Sb$_{2}$S$_{3}$ (diantimony trisulfide), 2D slab, biaxial strain ε$_{∥}$ = +0.5% by PBEsol+D3 => strain energy E$_{s}$ 0.423 meV atom⁻¹, average in-plane stress σ$_{2D}$ (+ tensile, − compressive) 0.500 N/m
L21 MnCo$_{2}$Si, cell parameters taken from MnCo$_{2}$Ge by PBE => density of electronic states g(E) within roughly 0.2 eV on either side of the Fermi level 0.328 states/eV per atom, average v$_{F}$ 4.925 10⁵ m/s, spin polarization around the Fermi energy 99.08 %, largest on-site spin moment 3.040 μB; vs observed: unstrained MnCo2Si (Heusler, Fm-3m): ordered moment 3.57 μB (for Mn)
AuAlSbCl (R3m), at 1.5 GPa by PBE => volume per atom 24.1 Å^3/atom
AgSbV2O6 (R3) by PBE => formation enthalpy -1.71 eV atom⁻¹
ScAlO$_{3}$ (scandium orthoaluminate) (R3c, no. 161) by LDA => formation enthalpy -3.63 eV atom⁻¹
CaMg4Ta (P-6m2) by PBE => density ρ 3.619 g/cm3, average distance from each atom to its closest neighbor 2.914 Å, length of lattice vector a 5.852 Å, c-axis lattice parameter 9.849 Å, ⟨d⟩ from the Ta site to its 16 NNs 3.483 Å
ordered Sn$_{0.25}$Ge$_{0.25}$Si$_{0.5}$O$_{2}$ (C2, no. 5) by HSE06@PBE => computed band-gap energy 5.34 eV
Bi$_{4}$O$_{3}$S$_{3}$ (C2, no. 5) by MACE-MPA-0+D3(BJ) (machine-learned potential) => lowest zone-center optical phonon frequency (negative if imaginary) 22.91 cm⁻¹
ScGe$_{2}$GaTe$_{5}$ (P3m1, no. 156) by PBE => density of electronic states g(E) within roughly 0.2 eV on either side of the Fermi level 0.374 states/eV per atom
ordered In$_{0.5}$Ga$_{0.5}$Sb (P3m1, no. 156), -2% biaxial strain parallel to (0001) by PW91 => strain energy E$_{s}$ 8.717 meV atom⁻¹, avg. in-plane stress (+ = tension) -1.992 GPa
6H-SiC (P63mc), -0.5% uniaxial strain along [11-20] by GLLB-SC => m$_{h}$* (harmonic average over directions) 0.581 m_e; vs observed: unstrained SiC (6H, P63mc): hole mass 1 m_e (single overall value)
Ag$_{2}$Cu$_{3}$Se$_{4}$ (P$\bar{4}$3m, no. 215), (001) biaxial strain, ε$_{∥}$ = +1.6%, ε$_{⊥}$ = 0 by PBEsol => strain energy E$_{s}$ 4.644 meV atom⁻¹, avg. in-plane stress (+ = tension) 2.198 GPa
rhombohedral perovskite lanthanum aluminium oxide, +2% biaxial strain parallel to (0001) by PET-OMat-S+D3(BJ) (machine-learned potential) (remark: without LO-TO splitting) => highest-frequency Γ mode without LO–TO splitting 714 cm⁻¹
YAlO3 (R-3c), +0.75% biaxial strain in the (0001) plane by SevenNet-0+D3(BJ) (machine-learned potential) => volume per atom 10.3 Å^3/atom; vs observed: unstrained YAlO3 (P63/mmc): volume 12.34 Å³/atom (diffraction)
half-Heusler ScPdSb (F-43m) by r2SCAN => Poisson's ratio from the Hill-averaged bulk and shear moduli 0.299, isotropic aggregate V$_{P}$ 4.972 km/s, polycrystalline shear wave velocity 2.664 km/s, θ$_{D}$^el 319.5 K
sphalerite-type cadmium(II) telluride, under uniaxial strain of +1% in the [111] direction by HSE06 => computed lowest direct band-gap energy E$_{dir}$ 1.366 eV; vs observed: unstrained CdTe (zincblende, F-43m): band gap 1.43 eV (298 K)
ScHf$_{4}$N$_{5}$ (I4/m, no. 87), under uniaxial strain of -1% in the [110] direction by PBE => volume per atom 11.5 Å^3/atom
LaLuO$_{3}$ (lanthanum lutetium oxide) (P3m1, no. 156) by PBE (remark: doubtful: the cell is unstable against strain in DFT) => c$_{11}$ 205.4 GPa, c$_{12}$ 141.2 GPa, c$_{13}$ 77.26 GPa, c$_{33}$ 141.6 GPa, c$_{44}$ 62.25 GPa
ordered Hf$_{0.5}$Zr$_{0.5}$C (R$\bar{3}$m, no. 166), -2.4% biaxial strain parallel to (0001) by PBE => density of electronic states g(E) within roughly 0.2 eV on either side of the Fermi level 0.141 states/eV per atom
Ga$_{2}$AlAs$_{3}$ (Cm, no. 8), under uniaxial strain of -1.5% in the [100] direction by MACE-MPA-0 (machine-learned potential) => strain energy E$_{s}$ 1.588 meV atom⁻¹, uniaxial stress (tension positive) -1.439 GPa
cubic SrVO$_{3}$ (Pm$\bar{3}$m, no. 221), ferromagnetic by PW91 (remark: doubtful) => largest on-site spin moment 0.350 μB
BaPbHf2O6 (Pmm2), +2.4% uniaxial strain along [001] by PBE => computed lowest direct band-gap energy E$_{dir}$ 3.791 eV
ordered W$_{0.5}$Mo$_{0.5}$O$_{2}$ (Cmmm, no. 65) by PET-OMAD-S (machine-learned potential) => volume per atom 10.9 Å^3/atom
ZrRe$_{2}$O$_{8}$ (P$\bar{3}$m1, no. 164) by LDA => volume per atom 15.9 Å^3/atom
YIn$_{2}$N$_{3}$ (P$\bar{3}$m1, no. 164) by WC => volume per atom 13.1 Å^3/atom
MgHfO$_{3}$ (magnesium hafnate) (P4mm, no. 99) by GW (G₀W₀@PBE) => computed lowest direct band-gap energy E$_{dir}$ 3.788 eV
wurtzite zinc monoxide by SevenNet-l3i5 (machine-learned potential) => lowest zone-center optical phonon frequency (negative if imaginary) 91.18 cm⁻¹
Ta$_{2}$TiMoS$_{8}$ (Pmm2, no. 25), -0.5% biaxial strain parallel to (010) by r2SCAN+D3(BJ) => density of electronic states g(E) within roughly 0.4 eV on either side of the Fermi level 0.555 states/eV per atom, strain energy E$_{s}$ 0.888 meV atom⁻¹, avg. in-plane stress (+ = tension) -1.287 GPa
Cs$_{2}$ScTlCl$_{6}$ (Fm$\bar{3}$m, no. 225), +1.6% biaxial strain parallel to (001) by MACE-MPA-0 (machine-learned potential) => volume per atom 36.4 Å^3/atom
Ir2PtCoSi4 (Pm) by PBE => formation enthalpy -0.64 eV atom⁻¹
RuCo$_{2}$TiSi$_{4}$ (R$\bar{3}$m, no. 166) by SevenNet-0 (machine-learned potential) => formation enthalpy -0.57 eV atom⁻¹
InAlO$_{3}$ (R3c, no. 161) by MACE-MPA-0 (machine-learned potential) => volume per atom 10.6 Å^3/atom